Computed values

When monoclinic Mo4S3Se4Te (Cm, No. 8) is calculated with LAK, the calculated smallest direct gap is 1.107 eV.
We ran PBE0@PBE on h-MgO (P6_3/mmc, No. 194) and found that its calculated smallest direct gap is 5.709 eV. Experiment gives MgO (rock-salt, Fm-3m) a band gap of 8.0 eV (approximate value).
When cubic PbSrZr2O6 (Fm-3m, No. 225) is calculated with PBEsol0, the calculated smallest direct gap is 5.317 eV.
When monoclinic MgCd2SeTe2 (Cm, No. 8) (uniaxial strain ε = -1.5% along [010]) is calculated with HSE06@PBE, the calculated smallest direct gap is 1.783 eV.
We ran r²SCAN+rVV10 on 2H-WTe2 (P6_3/mmc, No. 194) and found that its calculated smallest direct gap is 1.076 eV.
We ran PBE+U on tetragonal BaSrTi2O6 (P4/mmm, No. 123) and found that its calculated smallest direct gap is 2.579 eV. As measured, BaSrTi2O6 (alloy, Pm-3m) has a smallest direct gap of 3.96 eV (film, optical transmittance).
When rhombohedral Al4PAs3 (R3m, No. 160) (+3% isotropic strain within the (0001) plane) is calculated with PBE0 (remark: doubtful: the k-mesh, or the interpolation on it, may be too coarse), the calculated smallest direct gap is 2.838 eV.
We ran PBEsol0 on β-Y2Si2O7 (C2/m) (+1.12% shear strain between [010] and [100]) and found that its calculated smallest direct gap is 7.143 eV.
We ran GGA-PBEsol on rhombohedral GeTe (at 1 GPa) and found that its calculated smallest direct gap is 0.503 eV.
We ran PBE0@PBE on monoclinic Pb6SSe2Te3 (C2/m, No. 12) and found that its calculated smallest direct gap is 1.634 eV.
When orthorhombic BaZnF4 (Cmc2_1, No. 36) is calculated with LDA, the calculated smallest direct gap is 4.456 eV.
When trigonal W4Se5Te3 (P3m1, No. 156) (uniaxial strain ε = -2.25% along [1-100]) is calculated with GGA-PBE, the calculated smallest direct gap is 0.679 eV.
When hexagonal KBeSb (P6_3/mmc, No. 194) is calculated with LAK, the calculated smallest direct gap is 1.686 eV.
When rhombohedral Tl3SbS3 (R3m, No. 160) (under uniaxial strain of +2.25% in the [11-20] direction, other dimensions fixed) is calculated with GGA-PBEsol, the calculated smallest direct gap is 1.215 eV.
We ran GGA-PBEsol on CdZnNbVO7 (P1) (-3% biaxial strain in the (001) plane) and found that its calculated smallest direct gap is 2.901 eV.
When rhombohedral Ge3Si3N8 (R3, No. 146) (at the lattice parameters of Hf3Si3N8) is calculated with GGA-PBE, the calculated smallest direct gap is 0.658 eV.